First-principles data

Crystal  Symmetry  System  Theory  Remark  Result  measured
CuO$_4$V  No. 74  uniaxial [001] strain of +2%  r2SCAN meta-GGA  -  calculated smallest direct gap 0.822 eV  -
Fe2CoPd  P4/mmm  -3% biaxial strain in the (001) plane  DFT (PBEsol)  -  density of states within about 0.2 eV of the Fermi level 0.879 states/eV per atom; mean Fermi velocity 3.091 10⁵ m/s; spin polarisation near the Fermi level -61.81 %; largest spin moment on one atom 2.821 μB  -
ThB6  Pm-3m  -1.6% biaxial strain in the (001) plane  r2SCAN meta-GGA  -  density 7.326 g/cm³; mean distance to the nearest neighbour 1.801 Å; shortest distance from B to its first shell of neighbours 1.597 Å; longest distance from B to its first shell of neighbours 1.747 Å; strain normal to the (001) plane 0.233 %  unstrained ThB6 (CaB6 type, Pm-3m): density 7.1 g/cm³ (X-ray density)
HfO$_4$Zr  No. 12  ε$_{biax}$ = -1% in the (010) plane  MACE-MPA-0 (machine-learned potential)  -  energy relative to the unstrained cell 2.595 meV/atom; mean in-plane stress, positive in tension -3.774 GPa  -
NbP  P-6m2  -  PET-MAD-S 1.6 (machine-learned potential)  -  volume 16 Å³/atom  -
ScGe2TaO8  I-4  -  MACE-MPA-0 (machine-learned potential)  without LO-TO splitting  top optical phonon 761 cm-1  -
PbCaTi2O6  P4/mmm  -  HSE06 hybrid DFT  -  calculated band gap 3.3 eV  -
SSeZn$_2$  No. 156  uniaxial [11$\bar{2}$0] strain of +2%  DFT-LDA  -  volume 20 Å³/atom  -
2H-CuAlO2  P63/mmc  -  DFT (PBEsol)  -  volume 10 Å³/atom  volume 9.99 Å³/atom (diffraction)
MgO$_2$Zn  No. 166  uniaxial [11$\bar{2}$0] strain of +1%  DFT (PBEsol)  -  energy relative to the unstrained cell 0.657 meV/atom; uniaxial stress, positive in tension 2.386 GPa  -
Ba$_2$O$_6$RuTi  No. 225  -  DFT (PBEsol)  -  bulk modulus 182 GPa  -
S  No. 152  -  DFT (PBE)  -  volume 32 Å³/atom  S (Fddd): volume 25.78 Å³/atom (diffraction)